compound & symmetry & system & theory & remark & electron affinity χ [eV] & observed \\
\hline
GaNbO$_4$(110) & C2/m & 3.6 Å slab & PBE & - & 4.2 & - \\
BiSbS3 & P21/m & sheet, 1 layer & HSE06@PBE & - & 4.9 & - \\
Al2PSb & P3m1 & (11-20) surface, 6.1 Å film & PBEsol & - & 4.6 & - \\
rock salt CdS(110) & Fm$\bar{3}$m & 9.5 Å slab & HSE06 & - & 4.9 & CdS (P63mc): electron affinity = 4.5 eV (approximate value) \\
orthorhombic InS(001) & - & 5.9 Å slab & LDA & - & 4.9 & - \\
NaNCO(11$\bar{2}$0) & R3m & 8.6 Å slab & r2SCAN+rVV10 & - & 1.3 & - \\
InGaPAs(11$\bar{2}$0) & R3m & 8.3 Å slab & revPBE & - & 3.8 & - \\
Ta$_2$O$_5$(010) & Cmmm & 19.7 Å slab & optB88-vdW & - & 4.9 & Ta2O5 (phase not stated): electron affinity = 3.3 eV \\
In$_5$P$_3$Sb$_2$(100) & Imm2 & 6.5 Å slab & r2SCAN+D3(BJ) & - & 4.4 & - \\
Sc$_4$O$_3$Se$_2$S(100) & C2 & 13.2 Å slab & PBE & doubtful: the cells may differ in a second way, such as a distortion that only some of them made, so their differences needn't come from the stated change & 3.9 & - \\
ScGaN$_2$(11$\bar{2}$0) & P3m1 & 8.5 Å slab & vdW-DF-C09 & - & 2.5 & - \\
Pb$_5$S$_3$SeTe(11$\bar{2}$0) & R3m & 6.4 Å slab & PBEsol & - & 4.0 & - \\
As$_2$Se$_3$ & - & atomically thin sheet & RPBE+D3 & - & 3.7 & - \\
vacancy-ordered double perovskite Rb$_2$SnBr$_6$(111) & Fm$\bar{3}$m & 6.1 Å slab & r²SCAN & - & 4.5 & - \\
monoclinic InSe & - & atomically thin sheet, 1-layer & PBE+D3 & - & 3.7 & InSe (layered, R3m): electron affinity = 4.45 eV (few layers) \\
La$_3$YO$_6$(11$\bar{2}$0) & P3m1 & 7.7 Å slab & r2SCAN+rVV10 & - & 1.0 & - \\
Ge$_2$BiSbTe$_5$(010) & Cm & 9.3 Å slab & HSE06@PBE & doubtful: differences from other cells or methods may come from unequal k-meshes, smearings or other settings & 4.5 & - \\
Al$_2$AsBi(11$\bar{2}$0) & P3m1 & 8.6 Å slab & PBE & - & 3.7 & - \\
wurtzite AlSb & P63mc & (11-20) surface, 10.9 Å film & LDA & - & 4.1 & AlSb (zincblende, F-43m): electron affinity = 3.6 eV (300 K) \\
RbC2N3 & - & (100) film, about 9 Å thick, with As for the outermost N & PBEsol & - & 2.4 & - \\
ZrTiO$_4$(100) & P2$_1$ & 9.9 Å slab & revTPSS & - & 4.6 & - \\
GaP(110) & - & 9.7 Å slab & PBE0@PBE & - & 3.8 & electron affinity = 3.74 eV ((110) face, photoemission ionisation energy less the band gap) \\
ScInN2 & P4/mmm & (110) surface, 6.8 Å film & r²SCAN & - & 3.7 & - \\
InGaAl2P4 & Cm & (010) surface, 7.9 Å film & HSE06@PBE & - & 3.9 & - \\